crystal  space group  case  expt.  theory  remark  result
orthorhombic CoFeB<sub>2</sub>  Amm2  (010) surface plane, 5.7 Å thick film  -  GGA-PBE  -  DOS near E<sub>F</sub> (about ±0.2 eV) 0.865 states/eV per atom; DOS spin polarization near E<sub>F</sub> -48.53 %; largest single-site spin moment (m<sub>max</sub>) 2.083 μ_B
orthorhombic SnGeSe<sub>2</sub>  Pmn2<sub>1</sub>  Bi dopant on a Sn site (Bi<sub>Sn</sub>), doped with 25% bismuth  -  LDA  -  computed occupied-unoccupied gap 0.000 eV
monoclinic Hf<sub>4</sub>S<sub>3</sub>Se<sub>5</sub>  Cm  -  -  optB88-vdW  doubtful  conduction-band effective mass 0.47 m0
tetragonal GaZnNi<sub>2</sub>  P4/mmm  (110) surface plane, 4.0 Å thick film  -  GGA-PBE  -  DOS near E<sub>F</sub> (about ±0.2 eV) 0.682 states/eV per atom
ZrHfS<sub>2</sub>Te<sub>2</sub>  -  Cl dopant on a S site (Cl<sub>S</sub>) (next to 2 Hf and 1 Zr) in a sheet, 1-in-12 replacement  -  GGA-PBE  -  computed occupied-unoccupied gap 0.000 eV
orthorhombic NiCoB  Fmmm  -  -  SevenNet-0 (machine-learned potential)  without LO-TO splitting  ω<sub>max</sub>(Γ) 501 1/cm
Al4PAs2Sb  Cm  -  -  GGA-PBEsol  -  unit cell dimension a 13.48 angstrom; unit-cell edge length b 4.063 angstrom; unit cell dimension c 7.039 angstrom; mass density 3.591 g/cm³; mean nearest-neighbour (NN) spacing 2.440 angstrom; β angle of the conventional unit cell 100.0 degrees
Li2AgCd  -  (110) film, about 9 Å thick  -  vdW-DF-C09  -  computed band gap 0.00 eV
tetragonal Ga<sub>2</sub>CoO<sub>4</sub>  I4<sub>1</sub>/amd  Sb dopant on a Co site (Sb<sub>Co</sub>), 1-in-4 replacement  -  r²SCAN  doubtful: it includes the strain energy of another functional's geometry  substitutional energy 3.53 eV
orthorhombic In<sub>3</sub>N<sub>2</sub>As  Imm2  (100) surface plane, 7.5 Å thick film  -  GGA-PBEsol  -  surface energy 0.81 J/m2
monoclinic Mo<sub>4</sub>Nb<sub>3</sub>  C2/m  (110) surface plane, 9.2 Å thick film  -  PET-MAD-S 1.6 (machine-learned potential)  -  surface energy 3.00 J/m2
tetragonal InSc<sub>2</sub>YN<sub>4</sub>  I-4m2  neutral In-site vacancy (V<sub>In</sub>), 40-atom simulation cell, -0.75% equibiaxial strain parallel to (001)  -  r²SCAN  doubtful: the moment doesn't fit the electron count, so bands are partly filled on this k-mesh  computed maximum gap around the Fermi energy 1.060 eV; computed occupied-unoccupied gap 0.000 eV
monoclinic InSe  C2/m  sheet, 4 layers  -  PBE+D3(BJ)  -  cleavage energy E<sub>cl</sub> 0.53 J/m2
CuBiSCl2  Cmcm  -  a = 3.969, b = 12.786, c = 8.597 Å (X-ray diffraction on powder and single crystals, on the paper's own axes)  PBE+D3(BJ)  -  unit cell dimension a 4.016 angstrom; unit-cell edge length b 12.52 angstrom; unit cell dimension c 8.443 angstrom
tetragonal Si<sub>3</sub>Ge  P-4m2  -  -  GGA-PBE  -  highest Γ-point phonon frequency of the simulation cell 478.0 1/cm; enthalpy of mixing ΔH<sub>mix</sub> with respect to pure Fd-3m silicon and Fd-3m germanium 17.95 meV/atom
sphalerite (ZnS)  -  Br dopant on a S site (Br<sub>S</sub>), 1-in-16 replacement  -  LDA  doubtful  substitutional energy 1.98 eV
alpha-MoHg<sub>2</sub>O<sub>4</sub>  -  2D sheet, 2 ML  -  LDA  -  E<sub>vac</sub> − E<sub>CBM</sub> 4.49 eV
tetragonal ZrHfO<sub>4</sub>  P-4m2  neutral Zr-site vacancy (V<sub>Zr</sub>), periodic cell with 24 atoms  -  GGA-PBE  -  mean outward NN displacement Δr around the defect 0.104 angstrom; maximum atomic displacement in the host lattice 0.195 angstrom
InGa3Te4  -  sheet  -  r²SCAN  -  mean nearest-neighbour (NN) spacing 2.601 angstrom; geometric thickness (center to center of the outermost atoms) 5.235 angstrom; unit cell dimension a 4.149 angstrom; unit-cell edge length b 7.192 angstrom; mean In–neighbor distance (4 nearest neighbors) 2.764 angstrom; mean Ga–neighbor distance (4 nearest neighbors) 2.642 angstrom
cristobalite-type GeO<sub>2</sub>  P4<sub>1</sub>2<sub>1</sub>2  (001) surface plane, 18.0 Å thick film  -  GGA-PBEsol  -  surface energy 1.54 J/m2
WTiMoS6  P3m1  neutral Mo-on-Ti antisite, 36-atom cell  -  r²SCAN+D3(BJ)  doubtful: the average over energy may be far from the value at the Fermi level itself, and can even change the other way  DOS near E<sub>F</sub> (about ±0.4 eV) 0.215 states/eV per atom
CsCl-type RuSi  Pm-3m  (110) surface plane, 12.5 Å thick film  -  GGA-PBE  -  work function Φ 4.95 eV
monoclinic NiPtCoFe  P2/m  -  -  r²SCAN+rVV10  -  DOS near E<sub>F</sub> (about ±0.4 eV) 0.681 states/eV per atom; DOS spin polarization near E<sub>F</sub> -56.42 %; largest single-site spin moment (m<sub>max</sub>) 3.125 μ_B
orthorhombic Ag<sub>2</sub>LiBr<sub>3</sub>  Cmmm  -  -  PET-OMat-S (machine-learned potential)  -  ΔH<sub>f</sub> -0.83 eV per atom